Computed values

* V2Zn2Cu3O10 (P-3m1, trigonal): DFT (r2SCAN) average volume per atom 17 Å3/atom
* NaCl-type ytterbium arsenide: DFT (r2SCAN) average volume per atom 24 Å3/atom; vs measured: volume = 23.12 Å³/atom (diffraction)
* NiCrB (Cmcm, orthorhombic): DFT (r2SCAN) average volume per atom 9 Å3/atom
* NiBaAs2 (Cmcm, orthorhombic): DFT (r2SCAN) average volume per atom 27 Å3/atom
* MnTi2Cl6 (C2/m): r2SCAN+U+rVV10 average volume per atom 23 Å3/atom
* MgVN2 (P63/mmc): DFT (r2SCAN) average volume per atom 9 Å3/atom
* BiLuO2Se (Cmcm, orthorhombic): r2SCAN+rVV10 average volume per atom 17 Å3/atom
* barium monofluoride (Fm-3m, cubic): DFT-PBE average volume per atom 24 Å3/atom
* FeRb3O4 (P-42c, tetragonal): DFT-PBE average volume per atom 22 Å3/atom
* MoNbSr2O6 (I4/m, tetragonal): hybrid DFT (HSE06) average volume per atom 13 Å3/atom
* W3B2 (P4/mbm): DFT-PBE average volume per atom 12 Å3/atom
* CrVO4H (Pm, monoclinic): r2SCAN+U average volume per atom 9 Å3/atom
* BiAuSeCl2 (Cmcm): r2SCAN+D3 average volume per atom 26 Å3/atom
* PtCu3O4 (P2/c, monoclinic): DFT (r2SCAN) average volume per atom 11 Å3/atom
* Pt5Mn4 (I4/mmm, tetragonal): DFT-PBE average volume per atom 15 Å3/atom
* NaH2P3O6F6 (P1, triclinic): r2SCAN+rVV10 average volume per atom 13 Å3/atom
* WVC2 (R3m, rhombohedral): DFT (r2SCAN) average volume per atom 10 Å3/atom
* ZnPd2Ca2 (Immm, orthorhombic): DFT-PBE average volume per atom 22 Å3/atom
* MnB2O4 (I422): r2SCAN+U average volume per atom 9 Å3/atom
* ZnCdNI (Pnma, orthorhombic): DFT (r2SCAN) average volume per atom 23 Å3/atom
* LaPtP (I41md): DFT-PBE average volume per atom 21 Å3/atom
* Os3U3Sb4 (I-43d, cubic), NSP calculation: r2SCAN+rVV10 average volume per atom 21 Å3/atom
* tripotassium hexahydridoaluminate (P2_1/c, monoclinic): DFT-PBE average volume per atom 16 Å3/atom
* AgHgSbSe3 (Cmc21): r2SCAN+rVV10 average volume per atom 26 Å3/atom
* Cu(BF4)F2 (C2/m): DFT (r2SCAN) average volume per atom 12 Å3/atom
* magnesium tetraphosphide (P2_1/c, monoclinic): LAK average volume per atom 20 Å3/atom; vs measured: volume = 19.46 Å³/atom (diffraction)
* tricobalt phosphide (I-4, tetragonal): DFT (r2SCAN) average volume per atom 11 Å3/atom
* CrLiS2 (P-3m1, trigonal): DFT-PBE average volume per atom 16 Å3/atom; vs measured: volume = 15.57 Å³/atom (diffraction)
* cubic Y3KF10: DFT (r2SCAN) average volume per atom 14 Å3/atom; vs measured: volume = 13.74 Å³/atom (293 K, diffraction)
* iron(III) phosphate (Cc, monoclinic): r2SCAN+U average volume per atom 14 Å3/atom; vs measured: FePO4 (P3121): volume = 13.94 Å³/atom (diffraction)
* (SBr2Cl)(SO3Br) (P-1): r2SCAN+D4 average volume per atom 26 Å3/atom
* MnRuRhGe (P4/nmm): DFT (r2SCAN) average volume per atom 14 Å3/atom